- Mo3Ti2Si3 [#15], Ag substitutional on Ti (AgTi), 1 of 8 replaced: HSE06 (remark: doubtful: it includes the strain energy of another functional's geometry) substitution energy E_sub 2.99 eV
- thortveitite-type Tm2Si2O7(110) surface, 5.3 Å thick film: r2SCAN (remark: not the ground state) calculated band gap 1.06 eV
- Pt3Mo(110) surface [#47], 6.8 Å thick film: r2SCAN workfunction 5.38 eV
- CuC4N2H4Cl2 [#12]: r2SCAN+D3(BJ)-ATM (remark: doubtful) hole effective mass (harmonic mean over directions) 1.896 mₑ
- Fe2NiSe4 [#12]: r2SCAN (remark: doubtful) a 12.61 Å, lattice constant b 3.567 Å, c lattice constant 6.221 Å, mass per unit volume 6.489 g/cm^3, average nearest-neighbour interatomic distance 2.476 Å, β (conventional cell) 117.1 °; vs experimental value: b = 3.54 Å (X-ray diffraction, on the paper's own axes)
- TiAl3-type Pd3In [I4/mmm], Au substituting for Pd (site 1 of 2), 1 in 24: r2SCAN mean density of states in a window of roughly ±0.4 eV centred on EF 0.423 states/eV per atom
- Nb2Ta2VAl [C2/m]: RPA@r2SCAN mixing energy relative to Nb2V3Al and Nb2Ta3Al in the R-3m structure -6.922 meV atom⁻¹
- AlRhZrMg [#216], neutral Mg antisite on the Rh site (MgRh), 32-atom supercell: r2SCAN average outward relaxation of the first-neighbor shell around the defect 0.032 Å, maximum host-atom displacement 0.051 Å
- Ru2LaB2, (010)-oriented slab, film thickness ~9 Å: PBEsol a 5.981 Å, lattice constant b 5.981 Å, average nearest-neighbour interatomic distance 2.199 Å, thickness between the outermost atoms 7.521 Å
- ZrNi2Ge2 [#129], Si substitutional on Ge (SiGe) (5-fold site), 1 of 16 replaced: PBEsol mean density of states in a window of roughly ±0.4 eV centred on EF 0.532 states/eV per atom
- cinnabar-phase CdTe, Bi substitutional on Cd (BiCd), 1 of 12 replaced: PET-MAD-S 1.6 (machine-learned potential) (remark: doubtful: the cell's symmetry or starting geometry may have kept it from a lower structure) substitution energy E_sub 1.73 eV
- Cu2HfAs2 [P-3m1]: r2SCAN mean density of states in a window of roughly ±0.4 eV centred on EF 0.172 states/eV per atom
- Ca2Ta2O7 [Fd-3m], Ag substituting for Ta, 1 in 8: LAK (remark: doubtful: it includes the strain energy of another functional's geometry) substitution energy E_sub 13.24 eV
- ordered Mg0.625Zn0.375O [#10], neutral Mg vacancy (VMg) (site 2 of 3), 32-atom supercell: r2SCAN cell spin magnetic moment 2 μB, maximum spin magnetic moment on a single atom 0.244 μB
- AlIn5P5Sb [#156], S substitutional on P (SP) (site 2 of 5), 1 of 15 replaced: MACE-MPA-0+D3(BJ) (machine-learned potential) substitution energy E_sub -0.56 eV
- YTaN2 [P63/mmc], (11-20) surface, 4.7 Å film: r2SCAN average nearest-neighbour interatomic distance 2.050 Å, film thickness (nucleus to nucleus) 3.595 Å, minimum distance between any two atoms 1.918 Å
- ordered Ba0.5Ca0.5F(10-10) surface [#166], 11.3 Å thick film: r2SCAN specific surface energy 0.55 J m⁻²
- BeP2(001) surface [#15], 11.2 Å thick film: WC ionization potential (IP) 4.42 eV
- Zr6RuPt2Si6 [Immm]: PBEsol average volume per atom 16.6 Å^3/atom
- Al2NiCuAg4Te8 [#5]: SOGGA (remark: doubtful: it includes the strain energy of another functional's geometry) mixing energy relative to Ag2CuAlTe4 and Ag2NiAlTe4 in the I-4 structure -0.906 meV atom⁻¹
- Pd5La2Ge2 [#123], neutral Pd antisite on the La site (PdLa) (12-fold site), 36-atom supercell: r2SCAN mean density of states in a window of roughly ±0.4 eV centred on EF 0.500 states/eV per atom
- Al4N3P(11-20) surface [#156], 8.2 Å thick film: r2SCAN calculated direct gap Eg,dir 1.419 eV
- ordered W0.25Mo0.75Se2 [#187], Cl substitutional on Se (ClSe) (site 2 of 4), x_Cl = 12.5%: LDA (remark: doubtful) cell spin magnetic moment 0.138 μB, maximum spin magnetic moment on a single atom 0.081 μB
- Lu5LaN6 [#12]: PET-MAD-S 1.6 (machine-learned potential) G_VRH 131.7 GPa, Young's modulus E in the Hill approximation 308.0 GPa, largest normal-mode wavenumber at the simulation cell's Brillouin-zone center 586.0 1/cm, polycrystalline Poisson's ratio ν (Hill average) 0.170, longitudinal acoustic velocity (polycrystalline average) 5.511 km/s, polycrystalline transverse sound velocity 3.476 km/s
- TiNb, (110) film, about 10 Å thick, with Al for the outermost Nb: PBEsol workfunction 4.12 eV
- BiSc2SbTe6 [#6]: r2SCAN+rVV10 (remark: doubtful) average electron effective mass 0.86 mₑ
- Ti6Ga2C [Fm-3m], (111) surface, 4.7 Å film: HISS calculated band gap 0.00 eV
- Al9Ga12Ge2P19 [#1], pair in the close arrangement: r2SCAN (remark: doubtful) pair association energy (negative favors association) -0.085 eV
- TaVCuPtPd12 [Immm]: HSE06 formation energy per atom -0.34 eV atom⁻¹
- HgPd6Fe [#123]: r2SCAN magnetic moment 0.61 μB/atom
- GaTi3CN [#164]: r2SCAN a 3.049 Å, c lattice constant 18.09 Å
- SbNSe [#14]: r2SCAN+D3(BJ) (remark: doubtful: it includes the strain energy of another functional's geometry) formation energy per atom -0.07 eV atom⁻¹